Calculated properties

trigonal TaNb6WC4 in P3m1; HSE06; density of states within about 0.4 eV of the Fermi energy 0.282 states/eV per atom
monoclinic TlAsP2Se6 in P21; MACE-MPA-0 (machine-learned potential); volume per atom 30.5 A^3/atom
hexagonal FePdS2 in P-6m2, keeping the VPdS2 lattice; r2SCAN; incompressibility 91 GPa
trigonal Sn2Zn2SeTe3 in P3m1; r2SCAN+rVV10; lattice constant a 4.154 Å; unit cell dimension c 18.79 Å; density 4.909 g/cm^3; average nearest-neighbor distance ⟨d_NN⟩ 2.695 Å
monoclinic HgPb2SnS4 in C2/m; r2SCAN (remark: doubtful: the gap is so narrow that the bands may be inverted); directional harmonic mean hole mass ⟨1/m_h*⟩⁻¹ 0.272 m_0
rhombohedral Ru3NiGa4 in R-3m; SevenNet-l3i5 (machine-learned potential); elastic stiffness c44 36.07 GPa; Poisson's ratio (Hill) 0.407; v_L (polycrystal) 4.902 km/s; shear sound speed (polycrystalline) 1.944 km/s; θ_D from elastic constants 274.9 K
tetragonal LaAu4In3 in P4/mmm; PBEsol; enthalpy of formation -0.33 eV atom⁻¹
La4Ti3O12 in R-3, at 12 GPa; PBEsol; theoretical minimum vertical band gap 2.958 eV; vs lab value: La4Ti3O12 (R-3) at ambient pressure: band gap 3.95 eV (powder, diffuse reflectance onset)
rhombohedral Zn3CdHfO6 in R3m; vdW-DF-C09; density of states within about 0.4 eV of the Fermi energy 0.261 states/eV per atom
tetragonal La2RhNiB2N2 in P-4m2; HSE12; density of states within about 0.2 eV of the Fermi energy 0.190 states/eV per atom; Voigt–Reuss–Hill shear modulus 84.96 GPa; VRH Young's modulus 218.9 GPa; elastic stiffness c11 261.3 GPa; elastic stiffness c12 116.2 GPa; elastic stiffness c13 122.7 GPa
tetragonal MnFeCoNi9 in P4mm; PET-OMat-S (machine-learned potential); elastic stiffness c44 131.2 GPa; Poisson's ratio (Hill) 0.275; v_L (polycrystal) 5.839 km/s; shear sound speed (polycrystalline) 3.253 km/s; θ_D from elastic constants 484.3 K
monoclinic PdNi7Si8 in Cm; LDA; density of states within about 0.4 eV of the Fermi energy 0.291 states/eV per atom
tetragonal Co2TaSi2 in I4/mmm; PET-OMat-S (machine-learned potential); volume per atom 12.8 A^3/atom
monoclinic CMn2 in C2/m, parallel spins; PBEsol; volume per atom 9.5 A^3/atom
trigonal ZrSn4S7Se3 in P3m1; HSE06; theoretical minimum vertical band gap 1.900 eV
InGa6N4As3 in R3m; r2SCAN; lattice constant a 3.582 Å; unit cell dimension c 62.43 Å; density 5.845 g/cm^3; average nearest-neighbor distance ⟨d_NN⟩ 2.069 Å; shortest As–neighbor distance in the first coordination shell 2.328 Å; d_max from As to its first coordination shell 2.624 Å
TaHf2S2Se4 in P3m1; SCAN; density of states within about 0.2 eV of the Fermi energy 0.291 states/eV per atom
monoclinic bismuth niobate (BiNbO4) in P2/c; DSH; theoretical minimum vertical band gap 3.818 eV; vs lab value: BiNbO4 (P-1): optical gap 3.36 eV (at an unstated temperature, by diffuse reflectance, on a polycrystal)
monoclinic MgZnO2 in Cm, -1.6% (001) biaxial strain; r2SCAN; d_max from Zn to its first coordination shell 1.991 Å; relative change in the (001) interplanar spacing 1.691 %
Ge3SSe3Te2 in P3m1, -1.2% biaxial strain in the (0001) plane; rev-vdW-DF2; volume per atom 23.5 A^3/atom
galena (PbS) in Fm-3m, +1% biaxial strain in the (110) plane; AM05; volume per atom 26.3 A^3/atom; vs lab value: unstrained PbS (Fm-3m): volume 25.98 Å³/atom (200 K, diffraction)
tetragonal LaAgS in P4/nmm; r2SCAN+D3(BJ); density of states within about 0.2 eV of the Fermi energy 0.158 states/eV per atom
HfZr2S3Se3 in Cm; PET-OMat-S+D3(BJ) (machine-learned potential); Voigt–Reuss–Hill shear modulus 27.60 GPa; VRH Young's modulus 67.54 GPa; Poisson's ratio (Hill) 0.223
tetragonal Sc5Cu4Al in P4/mmm; PBEsol; minimum optical phonon frequency ω_min at the Γ point (imaginary modes negative) 67.45 cm^-1